tetragonal HfZrO$_4$ (space group P$\bar{4}$m2) was studied in PET-OMAD-S (machine-learned potential) (remark: without LO-TO splitting), where its highest optical phonon frequency at Γ equals 639 1/cm. Within SevenNet-0 (machine-learned potential), orthorhombic In$_4$P$_3$Sb (space group Amm2) is found to have an incompressibility of 45 GPa. WC-type MoN was studied in DFT (PBE) (remark: without LO-TO splitting), where its highest optical phonon frequency at Γ equals 486 1/cm. orthorhombic Zr$_3$GeO$_8$ (space group Immm) was studied in rigid-ion Morse (force field), where its V/N equals 12.0 Å^3/atom. In the lab, Zr3GeO8 (I-42m) shows a volume of 10.91 Å³/atom (diffraction). Within r2SCAN meta-GGA, Sr2ZrSnO6 (space group P4/mbm) is found to have an effective mass of electrons of 0.38 m_e. trigonal GaAlN$_2$ (space group P3m1) was studied in GLLB-SC, where its harmonic mean of the directional hole effective masses equals 0.684 m_e. Within r2SCAN meta-GGA, monoclinic CoNi$_2$Pd (space group P2/m) is found to have an electronic density of states near the Fermi level (within about 0.2 eV) of 0.918 states/eV per atom, an average band velocity magnitude at E$_F$ of 3.264 10⁵ m/s, a spin polarization near E$_F$ of -70.23 % and a largest on-site spin moment of 2.011 μB. tetragonal MoGeSi (space group I4mm) (+0.75% uniaxial strain along [001]) was studied in MACE-MPA-0 (machine-learned potential), where its V/N equals 14.6 Å^3/atom. Within DFT (PBEsol), monoclinic HfGeTi$_2$O$_8$ (space group P2) (+2.4% biaxial strain in the (001) plane, other dimensions held) is found to have an energy difference ΔE with respect to the unstrained lattice of 17.81 meV/atom and an average in-plane stress (tensile positive) of 9.843 GPa. hexagonal SrTiO$_3$ (space group P6$_3$/mmc) (+2% uniaxial strain along [1-100], other dimensions held) was studied in DFT (PBEsol), where its effective mass of electrons equals 0.67 m_e. When SrTiO3 (phase not stated) is measured, the electron mass is 4.9 m_e (5.3e+20 carriers per cm³, 4.2 K, density-of-states, all ellipsoids, n-type hydrogen-reduced, magnetic susceptibility). cubic Al$_3$InN$_4$ (space group Pm$\bar{3}$m) was studied in DFT (PBEsol), where its formation enthalpy equals -0.76 eV/atom. monoclinic HfTiCo3GeSi3 (space group No. 6) (shear strain of +2.25% between the [010] and [001] directions) was studied in WC, where its electronic density of states near the Fermi level (within about 0.2 eV) equals 0.685 states/eV per atom. Within HSE06@PBE, Cd3S2Se (space group C2/m) (-1.2% biaxial strain in the (001) plane) is found to have a calculated minimum direct band gap of 0.673 eV. cubic YFeO$_3$ (space group Pm$\bar{3}$m) was studied in DFT (PBEsol), where its min. optical phonon freq. at Γ (imag. as negative) equals -107.1 1/cm. orthorhombic GeSiO$_4$ (space group Cmmm) was studied in SCAN, where its calculated minimum direct band gap equals 3.722 eV. Within DFT (PBE), NbCu2 (space group P6422) is found to have a formation enthalpy of 0.21 eV/atom. Within rev-vdW-DF2, monoclinic Pd$_2$Se$_3$S (space group P2$_1$) (+1.5% biaxial strain in the (001) plane, other dimensions held) is found to have a mean nearest-neighbour distance of 2.385 Å, a minimum first-shell distance around Se of 2.281 Å and a longest Se–neighbour distance in the first coordination sphere of 2.526 Å. monoclinic SnGe$_3$Si$_{12}$ (space group Cm) (+1.6% biaxial strain in the (100) plane) was studied in DFT (PBEsol), where its energy difference ΔE with respect to the unstrained lattice equals 5.540 meV/atom and its average in-plane stress (tensile positive) equals 2.582 GPa. half-Heusler NiMnSb (space group F$\bar{4}$3m) (at 10 GPa) was studied in DFT (PBE), where its magnetic moment per atom equals 1.33 μB/atom. In the lab, NiMnSb (F-43m) at ambient pressure shows a saturation moment per atom of 1.283 μB. Within rSCAN, cubic NaLaTi$_2$O$_6$ (space group Fm$\bar{3}$m) is found to have an effective mass of electrons of 0.61 m_e. Within DFT (PBE), normal spinel Mg$_2$SnO$_4$ is found to have a ρ of 4.712 g/cm³, a mean nearest-neighbour distance of 2.024 Å, a lattice parameter along the a axis of 8.672 Å and an average nearest-neighbor distance at the 6-coordinate Mg site of 2.104 Å. Measurements on it find a density of 4.864 g/cm³ (spinel, X-ray density) and a = 8.6 Å (H1_1 (spinel type), diffraction). tetragonal GeSi$_3$ (space group P$\bar{4}$m2) (+2% biaxial strain in the (100) plane) was studied in GFN1-xTB (tight binding), where its min. optical phonon freq. at Γ (imag. as negative) equals 106.3 1/cm. trigonal TaNbC (space group P3m1) (+3% biaxial strain in the (10-10) plane) was studied in DFT (PBEsol) (remark: doubtful: the k-mesh, or the interpolation on it, may be too coarse), where its electronic density of states near the Fermi level (within about 0.2 eV) equals 0.322 states/eV per atom. Within WC, rhombohedral Sc$_3$InN$_4$ (space group R$\bar{3}$m) (+0.8% uniaxial strain along [0001]) is found to have a harmonic mean of the directional hole effective masses of 0.399 m_e.